First-principles data

Within PBE, PbCd4Se5 (Imm2) (-0.75% biaxial strain in the (010) plane) is found to have an electron band mass of 0.64 m_e.

Within SevenNet-l3i5+D3(BJ) (machine-learned potential), SbAlSe2Te (R3m) is found to have a cell volume per atom of 24.9 Å³/atom.

In the lab, unstrained SrNbO3 (Pnma) shows a volume of 13.07 Å³/atom (diffraction). Within PBEsol, cubic SrNbO3 (+1.2% biaxial strain in the (001) plane) is found to have a cell volume per atom of 13.4 Å³/atom.

When WSSe (alloy, P63/mmc) is measured, the optical gap is 1.77 eV (1 layer, micro-photoluminescence peak). Within GFN1-xTB (tight binding), WSSe (P-6m2) (+4.5% biaxial strain in the (0001) plane, other dimensions held) is found to have a computed minimum direct energy gap of 1.099 eV.

Within PET-MAD-S 1.6+D3(BJ) (machine-learned potential), HfZr3O8 (Pmm2) (-1.6% biaxial strain in the (100) plane) is found to have a cell volume per atom of 10.9 Å³/atom.

Measurements on unstrained Co2Ge (hexagonal, P63/mmc) find a band gap of 0 eV (metallic, no gap). Co2Ge (Pnma) (-2.25% uniaxial strain along [100]) was studied in r2SCAN+rVV10, where its computed band gap equals 0.00 eV.

Within PBE+U, Na2Bi2Fe2O7 (P-3m1) is found to have a maximum atom-resolved spin moment of 4.180 μB.

Experimentally, unstrained GaN (P63mc) has a highest zone-centre phonon of 692 cm⁻¹ (300 K, inelastic x-ray scattering). Within PET-OMAD-S+D3(BJ) (machine-learned potential), wurtzite GaN (P63mc) (+2.4% biaxial strain in the (10-10) plane, other dimensions held) (remark: without LO-TO splitting) is found to have a highest-frequency Γ mode without LO–TO splitting of 639 1/cm.

Within PET-OMat-S+D3(BJ) (machine-learned potential), BiCuSeO (P4/nmm) (remark: without LO-TO splitting) is found to have a highest-frequency Γ mode without LO–TO splitting of 431 1/cm.

A two-dimensional structure of TiSSe was studied in PBE, where its N(E) within ~0.2 eV of EF equals 0.200 states/eV per atom.

When WS2 (P63/mmc) is measured, the band gap is 1.49 eV (scanning tunnelling spectroscopy). Within LDA, WS2 (P63/mmc) is found to have a computed band gap of 0.82 eV.

Zn2SeTe (R3m) was studied in PBEsol, where its cell volume per atom equals 25.0 Å³/atom.

Within MS2, Pd2GeSi (P21/m) (remark: doubtful: it includes the strain energy of another functional's geometry) is found to have a formation energy from the elements of -0.48 eV/atom.

In the lab, SiO2 (P42/mnm) shows a volume of 7.75 Å³/atom (diffraction). Within AM05, rutile-type SiO2 is found to have a cell volume per atom of 7.9 Å³/atom.

BaCaNI (Pmm2) was studied in PBE, where its cell volume per atom equals 33.6 Å³/atom.

Within WC, HfZr2SiO8 (I-4) is found to have a direction-averaged hole mass mh (harmonic mean) of 2.041 m_e.